crystal	space group	system	method	result	expt.
ScInN2	P3m1	-	r²SCAN	calculated band gap 1.79 eV	-
MgGeN2	P3m1	under uniaxial strain of -1.6% in the [0001] direction	PBE+D3	volume 12.0 Å³ per atom	-
AuTe2Cl	Cmcm	-	PET-OMat-S (machine-learned potential)	volume 28.3 Å³ per atom	volume = 26.16 Å³/atom (diffraction)
WTeReS9	P3m1	-	GGA-PBEsol	volume 28.6 Å³ per atom	-
GaAlAsSb	Pmm2	-3% biaxial strain in the (001) plane	GGA-PBE	longest distance from Al to its first shell of neighbours 2.637 Å; strain normal to the (001) plane 2.647 %	-
HfSi2O6	C222	-	GGA-PBE	calculated band gap 5.58 eV	-
BaSb2Co2O7	C2	-	r²SCAN	largest spin moment on one atom 2.850 μB	-
Ti5Al3N8	C2/m	-	PET-OMat-S (machine-learned potential)	lowest optical phonon at the zone centre (negative if imaginary) 194.7 cm⁻¹	-
WMoSSe3	P3m1	-1% uniaxial strain along [11-20]	PBE+D3(BJ)	mean transverse strain 0.167 %	-
MgSiAs2	R-3m	+2% biaxial strain in the (0001) plane	GGA-PBE	density of states within about 0.2 eV of the Fermi level 0.493 states/eV per atom; mean Fermi velocity 5.729 10⁵ m/s; mean in-plane stress, positive in tension 2.675 GPa	-
Ni7Sn4	P-6m2	-	PET-OMat-S (machine-learned potential)	lowest optical phonon at the zone centre (negative if imaginary) 50.17 cm⁻¹	-
Sr2FeTl2O6	I4/mmm	-	PBE+U	formation energy -1.94 eV per atom	-